{"compound": "double perovskite Ba2MgMoO6", "method": "sX-LDA", "calculated smallest direct gap [eV]": 3.374, "median energy of the optical transitions [eV]": 9.173, "experiment": "band gap = 2.7 eV (powder, diffuse reflectance)"}
{"compound": "C8H9NOS", "space_group": "P-1, no. 2", "method": "DFT (LDA)", "calculated smallest direct gap [eV]": 3.361}
{"compound": "Ag3HfBr7", "space_group": "Cm, no. 8", "method": "hybrid DFT (HSE06)", "calculated smallest direct gap [eV]": 3.644}
{"compound": "plumbous oxide", "space_group": "Fm-3m, no. 225", "system": "on the lattice of BaO", "method": "r2SCAN0", "calculated smallest direct gap [eV]": 1.419, "experiment": "unstrained PbO (P4/nmm): smallest direct gap = 2.84 eV (300 K, optical absorption)"}
{"compound": "HfSn3S7Se", "space_group": "R3m, no. 160", "system": "-1.6% biaxial strain in the (0001) plane", "method": "hybrid DFT (HSE06)", "calculated smallest direct gap [eV]": 1.537, "hole mass (harmonic mean over directions) [m_e]": 0.833, "energy relative to the unstrained cell [meV/atom]": 4.171, "mean in-plane stress, positive in tension [GPa]": -1.701}
{"compound": "BaLa2MnS5", "space_group": "I4/mcm", "system": "spins alternating (101) planes", "method": "DFT-PBEsol", "calculated smallest direct gap [eV]": 1.088}
{"compound": "C4S6", "space_group": "P21/c, no. 14", "method": "MGGAC", "calculated smallest direct gap [eV]": 2.009}
{"compound": "Sr2Ca2Sb2Se", "space_group": "I4/mmm", "system": "on the lattice of Sr2Ca2Sb2S", "method": "hybrid DFT (HSE06)", "calculated smallest direct gap [eV]": 1.617, "hole mass (harmonic mean over directions) [m_e]": 0.367}
{"compound": "C7H5NO5", "space_group": "P-1, no. 2", "system": "-1.5% biaxial strain in the (001) plane", "method": "r2SCANh", "calculated smallest direct gap [eV]": 3.405}
{"compound": "BaAl2ZrO6", "space_group": "R32", "method": "QSGW", "calculated smallest direct gap [eV]": 5.899}
{"compound": "copper zinc tin sulphide", "space_group": "Pmn21, no. 31", "system": "-2.4% biaxial strain in the (010) plane", "method": "hybrid DFT (HSE06)", "calculated smallest direct gap [eV]": 1.477, "energy relative to the unstrained cell [meV/atom]": 9.585, "mean in-plane stress, positive in tension [GPa]": -3.134}
{"compound": "PbHg2ZnSe4", "space_group": "R3m, no. 160", "method": "PBEsol0", "calculated smallest direct gap [eV]": 1.427}